compound & symmetry & lab value & theory & atomic volume [A^3/atom] \\
\hline
LaMn$_8$P$_5$ (lanthanum manganese phosphide) & Pmmn & - & r²SCAN & 14.1 \\
C$_{21}$H$_{15}$BrN$_2$S & P$\bar{1}$ & - & r2SCAN+rVV10 & 10.5 \\
SrAu$_3$Sb (strontium gold antimonide) & Cmcm & - & r2SCAN+rVV10 & 23.9 \\
RbLiYI$_5$ (rubidium lithium yttrium iodide) & C2/c & - & r2SCAN+rVV10 & 42.2 \\
Sn3Br5F & C2/m & - & r2SCAN+rVV10 & 32.0 \\
HSCl$_7$ & P$\bar{1}$ & - & r2SCAN+rVV10 & 26.4 \\
Sc4Pd2Ga5 & P2/m & - & r²SCAN & 18.1 \\
Ca4Ir7Sb6 & Im-3m & - & r²SCAN & 19.6 \\
NbTeO$_5$ & P1 & - & r²SCAN & 12.5 \\
PtPbSr$_{2}$O$_{6}$ & P2$_{1}$/c & - & r²SCAN & 13.6 \\
CsAuO (cesium gold oxide) & I4/mmm & volume 26.54 Å³/atom (diffraction) & r2SCAN+rVV10 & 26.0 \\
CaZnGe$_2$N$_4$ & I$\bar{4}$ & - & r²SCAN & 12.4 \\
ScRhGe (scandium rhodium germanide) & Pnma & - & r²SCAN & 16.6 \\
CdMnInCl$_5$ (cadmium manganese indium chloride) & C2/c & - & r2SCAN+U+rVV10 & 27.4 \\
intermetallic SrZnGa$_3$ & I$\bar{4}$m2 & - & r²SCAN & 20.4 \\
intermetallic BaCu$_2$Sn$_2$ & I4/mmm & - & r²SCAN & 23.9 \\
LaAg$_3$F$_{12}$ (lanthanum silver fluoride) & R$\bar{3}$c & - & r²SCAN & 13.5 \\
La$_3$InGe (lanthanum indium germanide) & Fmmm & - & r²SCAN & 30.2 \\
Tl$_3$LaTb$_2$Te$_6$ (thallium lanthanum terbium telluride) & C2/m & - & r2SCAN+rVV10 & 35.2 \\
AgMgPuCl$_6$ (silver magnesium plutonium chloride) & P$\bar{3}$1c & - & r2SCAN+U & 25.8 \\
BaPdF6 & R-3 & - & r²SCAN & 15.7 \\
Au$_2$InSb (gold indium antimonide) & R$\bar{3}$m & - & r²SCAN & 22.9 \\
ZrTiCS & P$\bar{6}$m2 & - & r²SCAN & 14.0 \\
cubic Laves phase LaAl2 & Fd-3m & - & r²SCAN & 22.4 \\
VF$_3$·2H$_2$O & P2$_1$/c & volume 9.50 Å³/atom (100 K, diffraction) & r2SCAN+U+rVV10 & 9.0 \\
Ca2RuPdSn4 & Amm2 & - & r²SCAN & 22.6 \\
intermetallic Ca$_3$PdCu$_8$ & R3m & - & r²SCAN & 15.7 \\
intermetallic Zn$_5$In & Cmmm & - & r²SCAN & 16.2 \\
SrAu$_6$Ge$_3$ (strontium gold germanide) & R3 & - & r²SCAN & 21.5 \\
Ca$_2$Pd$_3$PtGe$_4$ (calcium palladium platinum germanide) & P$\bar{4}$m2 & - & r²SCAN & 18.8 \\
Li$_3$Ag(NO$_3$)$_4$ & R32 & - & r²SCAN & 10.4 \\
LaCu2SnSb & P4/nmm & - & r²SCAN & 21.5 \\